Simulation summary

## Hf2Zr2NbN5 (space group Cm)
PET-OMat-S (machine-learned potential) results
average volume per atom: 11.7 Å³ per atom

## LiIn$_{2}$ (space group P$\bar{3}$m1)
PBE results
density: 5.673 g/cm³
mean NN distance: 2.989 Å
unit-cell edge length a: 3.331 Å
length of lattice vector c: 7.207 Å
average nearest-neighbor distance at the 12-coordinate In site: 3.228 Å

## SrSc$_{2}$ZrO$_{6}$ (space group R32)
rigid-ion Morse (force field) results
average volume per atom: 12.8 Å³ per atom

## BaMoS$_{4}$ (space group I4$_{1}$/a), -3% uniaxial strain along [001]
AM05 results
average volume per atom: 27.7 Å³ per atom

## Ba3Sn2Te7 (space group I4/mmm), at 0.5 GPa
PBEsol results
theoretical band-gap energy: 0.00 eV

## AgLi6BiO6 (space group R-3m)
MACE-MPA-0 (machine-learned potential) results
remark: doubtful: the cell is unstable against strain in DFT
single-crystal elastic constant C11: 116.1 GPa
single-crystal elastic constant C12: 85.93 GPa
single-crystal elastic constant C13: 58.63 GPa
single-crystal elastic constant C33: 148.8 GPa
single-crystal elastic constant C44: 11.46 GPa

## beta-Fe$_{2}$PO$_{5}$, +0.8% uniaxial strain along [001]
r2SCAN results
avg. transverse strain ε$_{T}$: -0.216 %

## cinnabar HgTe (space group P3121), at 3 GPa
PBEsol results
remark: without LO-TO splitting
highest optical phonon frequency at Γ: 166 cm⁻¹
lab value: HgTe (zinc blende, F-43m): highest zone-centre phonon = 116 cm⁻¹ (film, 1.5 K, resonant Raman scattering)

## PbGe$_{7}$ (space group P3m1)
revTPSS results
electronic density of states near the Fermi level (within about 0.2 eV): 0.140 states/eV per atom

## Al$_{2}$PAs (space group P3m1), +1% uniaxial strain along [0001]
r2SCAN+D3(BJ) results
electron effective mass: 0.32 mₑ

## AlB$_{2}$ (space group P6/mmm), +2.25% biaxial strain in the (10-10) plane
LDA results
remark: doubtful
electronic density of states near the Fermi level (within about 0.2 eV): 0.128 states/eV per atom

## LaYB$_{6}$C$_{6}$ (space group R3m), +1% biaxial strain in the (0001) plane
PBEsol results
average volume per atom: 9.8 Å³ per atom

## GeSi$_{11}$C$_{2}$ (space group R3m), +1.2% biaxial strain in the (0001) plane
PBEsol results
electronic density of states near the Fermi level (within about 0.4 eV): 0.108 states/eV per atom
strain-induced change in total energy: 2.882 meV/atom
average in-plane stress (tensile positive): 2.240 GPa

## MoPt9 (space group P-6m2)
PBEsol results
electronic density of states near the Fermi level (within about 0.2 eV): 1.423 states/eV per atom

## A15 Nb$_{3}$Al, -1% biaxial strain in the (001) plane
CHGNet 0.3.0 (machine-learned potential) results
average volume per atom: 17.5 Å³ per atom

## Ag$_{4}$PdCuSn$_{2}$ (space group Pm), -1.5% biaxial strain in the (001) plane
PET-OMat-S (machine-learned potential) results
average volume per atom: 17.9 Å³ per atom

## HfWN$_{2}$ (space group P$\bar{6}$m2)
PBE results
θ$_{D}$ from the mean sound velocity: 482.0 K

## Cd3Se2Te (space group P-3m1)
PBEsol results
electronic density of states near the Fermi level (within about 0.2 eV): 0.238 states/eV per atom
Hill shear modulus: 27.03 GPa
isotropic Young's modulus in the Voigt–Reuss–Hill (VRH) scheme: 71.33 GPa
single-crystal elastic constant C11: 98.67 GPa
single-crystal elastic constant C12: 47.54 GPa
single-crystal elastic constant C13: 50.47 GPa

## Co$_{3}$Ni$_{2}$Si$_{10}$ (space group I4/mmm), -1.6% biaxial strain in the (110) plane
r2SCAN results
electronic density of states near the Fermi level (within about 0.4 eV): 0.200 states/eV per atom

## Sn$_{5}$SeTe$_{4}$ (space group C2/m)
PBE results
unit-cell edge length a: 14.82 Å
cell length b: 4.475 Å
length of lattice vector c: 10.95 Å
density: 6.212 g/cm³
mean NN distance: 3.120 Å
conventional-cell β: 119.5 degrees

## SnGe$_{3}$Se$_{4}$ (space group C2/m)
r2SCAN results
density: 5.747 g/cm³
mean NN distance: 2.751 Å
unit-cell edge length a: 13.40 Å
cell length b: 4.043 Å
length of lattice vector c: 7.077 Å
conventional-cell β: 100.3 degrees

## α-cristobalite SiO$_{2}$
non-SCC DFTB (tight binding) results
frequency of the lowest Γ-point optical mode (negative values denote imaginary frequencies): 35.73 cm⁻¹

## ZnLa2TiO6 (space group R-3)
PET-OMat-S (machine-learned potential) results
average volume per atom: 12.6 Å³ per atom
lab value: ZnLa2TiO6 (P21/c): volume = 12.33 Å³/atom (diffraction)

## NbMoCN (space group P3m1)
PW91 results
electronic density of states near the Fermi level (within about 0.2 eV): 0.312 states/eV per atom
average v$_{F}$: 3.312 10⁵ m/s